DFT results

We ran r²SCAN on Cu_Ir in tetragonal Mg4IrZn (space group #140) (substitution level 1/8) and found that its substitution energy is 1.34 eV.

When the (10-11) surface plane of AlB2-type ScB2 (space group #191) (thickness t = 4.3 Å) is calculated with HSE06 (remark: doubtful: it includes the strain energy of another functional's geometry), the surface energy is 2.59 J/m2.

When the (10-10) surface of LiTl2TiCl6 (space group P-3m1) (17.8 Å film) is calculated with r²SCAN, the ionization potential is 4.69 eV.

We ran r²SCAN on Pt substituting for Au in Sr2Au2Bi (space group P4/mbm) (1 in 12) and found that its substitution energy is -0.04 eV.

We ran r²SCAN on rhombohedral BeHgZn2S4 (space group #160) and found that its volume is 19.7 Å³/atom.

We ran r²SCAN on neutral Ga_Pt in tetragonal FePt2Ga (space group #139) (32-atom host supercell) and found that its density of states within about 0.4 eV of the Fermi level is 0.496 states/eV per atom, its spin polarisation near the Fermi level is -48.95 %, its net spin moment of the cell is 27.16 μB and its largest spin moment on one atom is 3.234 μB.

We ran PBEsol on the (10-10) surface plane of hexagonal ScPd2Ga (space group #194) (thickness t = 3.7 Å) and found that its surface energy is 1.90 J/m2.

We ran PBEsol on Sr_Rb in trigonal RbKPb2As2 (space group #156) (substitution level 1/4) and found that its calculated widest gap near the Fermi level is 0.430 eV and its calculated gap between filled and empty levels is 0.000 eV.

When triclinic SrCuAuSn2 (space group #1) is calculated with SevenNet-0 (machine-learned potential), the energy of mixing from SrCu2Sn2 and SrAu2Sn2 in the C2/m structure is 9.518 meV/atom.

When monoclinic ZrNiZn3 (space group #11) is calculated with PBEsol (remark: without LO-TO splitting), the highest zone-center phonon is 257 cm-1.

When tetragonal La3Cu2 (space group #139) is calculated with MACE-MPA-0 (machine-learned potential), the shear modulus (Hill average) is 17.68 GPa, the Young's modulus (Hill average) is 46.20 GPa, the elastic constant C11 is 64.03 GPa, the elastic constant C12 is 33.28 GPa, the elastic constant C13 is 27.86 GPa and the elastic constant C33 is 54.23 GPa.

In experiments on Sr2VO4 (I4/mmm), the band gap is 0.2 eV (film, optical conductivity). When the (100) surface of alpha-Sr2VO4 (space group I4/mmm) (5.7 Å film) is calculated with HSE12s, the calculated band gap is 0.00 eV.

We ran r²SCAN on a vanadium substitutional on lanthanum in orthorhombic La2Cu2O5 (space group #55) (substitution level 1/8) and found that its lattice constant a is 5.632 Å, its lattice constant b is 10.51 Å, its lattice constant c is 3.792 Å and its change in volume per atom is 0.897 %.

When the (100) surface plane of tetragonal HfTa2Ge2 (space group #127) (thickness t = 13.9 Å) is calculated with r²SCAN, the surface energy is 2.36 J/m2.

We ran PET-OMat-S (machine-learned potential) on neutral Vac_Al in zinc-blende AlAs (54-atom supercell, As-rich conditions) and found that its formation energy is 2.94 eV.

We ran LAK on hexagonal Sc6CuTeSe (space group #174) (remark: doubtful: it includes the strain energy of another functional's geometry) and found that its formation energy is -0.63 eV/atom.

We ran r²SCAN on neutral Sb_Ca in tetragonal Ca2RhNi3Sb4 (space group #115) (30-atom host supercell) and found that its density of states within about 0.4 eV of the Fermi level is 0.534 states/eV per atom.

We ran PBEsol on a (001) thin film of BaRhIn2 (~8 Å thick, outermost In replaced by Al) and found that its mean distance to the nearest neighbour is 2.639 Å, its height between the outermost atoms is 6.155 Å and its distance from a replaced site to the nearest atom of the rest of the film is 2.463 Å.

When neutral Vac_Pb in tetragonal Cs2AgPbCl6 (space group #87) (40-atom host supercell) is calculated with MS-PBEl (remark: doubtful: the average over energy may be far from the value at the Fermi level itself, and can even change the other way), the density of states within about 0.4 eV of the Fermi level is 0.180 states/eV per atom.

We ran rVV10 on a 2D form of monoclinic Pd2GeO6 (space group #12) (1-layer) and found that its electron affinity is 6.60 eV.

We ran PET-OMat-S+D3(BJ) (machine-learned potential) on a neutral B vacancy in GaBP2 (space group Pmc21) (32-atom cell, from the pure elements) and found that its formation energy is 2.68 eV.

When Si_Ge in tetragonal ThFe2Ge2 (space group #139) (substitution level 1/10) is calculated with r²SCAN, the substitution energy is -0.56 eV.

When neutral As_Si in monoclinic Nb5SiAs2 (space group #15) (32-atom host supercell) is calculated with HSE06, the density of states within about 0.4 eV of the Fermi level is 0.434 states/eV per atom.

When the (110) surface plane of tetragonal Ca3Mg4Sc (space group #123) (thickness t = 5.3 Å) is calculated with MS-B86bl (remark: doubtful: it includes the strain energy of another functional's geometry), the surface energy is 0.62 J/m2.